Li7Mn4CoO12 (C2, No. 5), (001) biaxial strain, ε = +2%
functional: DFT (PBEsol)
remark: not the ground state
largest local spin magnetic moment μ_spin: 3.505 μB
strain energy: 5.954 meV per atom
average of the two in-plane principal stresses (tension taken as positive): 6.051 GPa

Eu3GaO (Pm-3m, No. 221), +3% axial strain in the [111] direction
functional: PBE+SOC
largest local spin magnetic moment μ_spin: 6.697 μB

Rb3MnF7 (P4/mbm)
functional: r2SCAN meta-GGA
largest local spin magnetic moment μ_spin: 2.820 μB

Li3Mn6O13 (C2/m, No. 12)
functional: r2SCAN meta-GGA
largest local spin magnetic moment μ_spin: 3.130 μB

LiCrS2 (P-3m1, No. 164)
functional: rev-vdW-DF2
largest local spin magnetic moment μ_spin: 2.868 μB
experiment: ordered moment = 2.26 μB (for Cr, powder neutron diffraction)

V10Ge3Si3 (Fmm2, No. 42)
functional: DFT (PBE)
largest local spin magnetic moment μ_spin: 0.000 μB

VSe2, atomically thin sheet, using the VS2 cell parameters
functional: DFT (PBE)
largest local spin magnetic moment μ_spin: 0.791 μB

V8NiAg2Cu (P4/mmm)
functional: DFT (PBE)
largest local spin magnetic moment μ_spin: 0.000 μB

MnCoOS (Cm), +2% uniaxial strain along [010]
functional: HSEsol
largest local spin magnetic moment μ_spin: 4.438 μB

BaCo3Ir4O12 (Im-3, No. 204)
functional: PBE+U
largest local spin magnetic moment μ_spin: 2.530 μB

Sr2Mn7F18 (P-1, No. 2)
functional: PBE+U
largest local spin magnetic moment μ_spin: 4.670 μB

CsMnI3 (P6_3/mmc, No. 194)
functional: DFT (PBE)
largest local spin magnetic moment μ_spin: 4.225 μB
experiment: ordered moment = 3.7 μB (powder, for Mn, neutron diffraction)